Computed values

cubic Li2CuBi in Fm-3m, #225, pressure: 8 GPa
functional: PBE+D3(BJ)
density of states within about 0.2 eV of the Fermi level: 0.302 states/eV per atom
mean Fermi velocity: 7.949 10⁵ m/s

tetragonal Ti2Ta2NbRu5 in P4/mmm, #123
functional: GGA-PBE
density of states within about 0.2 eV of the Fermi level: 0.621 states/eV per atom

CuSnO2, nanosheet, biaxial strain ε_∥ = +2.4%
functional: GGA-PBE
density of states within about 0.2 eV of the Fermi level: 0.314 states/eV per atom

tetragonal PbZnH4 in P4/mmm, #123
functional: GGA-PBEsol
density of states within about 0.2 eV of the Fermi level: 0.159 states/eV per atom

trigonal YMoSe3 in P3m1, #156, biaxial ε_∥ = +1.2%, (0001) plane
functional: LDA
density of states within about 0.2 eV of the Fermi level: 0.642 states/eV per atom
spin polarisation near the Fermi level: -5.12 %
largest spin moment on one atom: 0.987 μB

Mo2GaC MAX phase, biaxial ε_∥ = -2.4%, (11-20) plane
functional: r²SCAN
density of states within about 0.2 eV of the Fermi level: 0.523 states/eV per atom
energy relative to the unstrained cell: 17.39 meV/atom
mean in-plane stress, positive in tension: -8.752 GPa

tetragonal PbCdS2 in P4/mmm, #123, constrained to the PbCdSe2 lattice
functional: LAK
density of states within about 0.2 eV of the Fermi level: 0.068 states/eV per atom

RuPdZnPb in P4mm, -1.6% biaxial strain in the (001) plane
functional: r2SCAN+rVV10
density of states within about 0.2 eV of the Fermi level: 0.427 states/eV per atom
mean Fermi velocity: 4.915 10⁵ m/s
energy relative to the unstrained cell: 5.644 meV/atom
mean in-plane stress, positive in tension: -3.515 GPa

hexagonal InScBiI in P-6m2, #187
functional: rev-vdW-DF2
density of states within about 0.2 eV of the Fermi level: 0.628 states/eV per atom

cubic LaFeO3
functional: GGA-PBE
density of states within about 0.2 eV of the Fermi level: 0.478 states/eV per atom
spin polarisation near the Fermi level: -54.61 %
largest spin moment on one atom: 2.728 μB
experiment: LaFeO3 (orthorhombic perovskite, Pnma): ordered moment 3.9 μB (for Fe)

hexagonal TaNbN2 in P-6m2, #187, biaxial ε_∥ = +3%, (11-20) plane
functional: r2SCAN+D3(BJ)-ATM
density of states within about 0.2 eV of the Fermi level: 0.149 states/eV per atom
energy relative to the unstrained cell: 40.61 meV/atom
mean in-plane stress, positive in tension: 19.72 GPa

MoP in F-43m
functional: GGA-PBEsol
density of states within about 0.2 eV of the Fermi level: 1.049 states/eV per atom
mean Fermi velocity: 2.601 10⁵ m/s
spin polarisation near the Fermi level: -21.28 %
largest spin moment on one atom: 0.716 μB
energy relative to the WC type structure: 1038 meV/atom

rhombohedral HfTaC2 in R-3m, #166, +2.4% uniaxial deformation along [1-100], cell otherwise fixed
functional: GGA-PBE
density of states within about 0.2 eV of the Fermi level: 0.285 states/eV per atom
mean Fermi velocity: 7.254 10⁵ m/s
uniaxial stress, positive in tension: 12.25 GPa

trigonal Al2Te3 in P-3m1, #164
functional: GGA-PBE
density of states within about 0.2 eV of the Fermi level: 0.342 states/eV per atom

rhombohedral NbBGe2 in R3m, #160
functional: GGA-PBEsol
density of states within about 0.2 eV of the Fermi level: 0.327 states/eV per atom
mean Fermi velocity: 6.595 10⁵ m/s

rhombohedral Zn2Sn2C3 in R3m, #160
functional: GGA-PBE
density of states within about 0.2 eV of the Fermi level: 0.140 states/eV per atom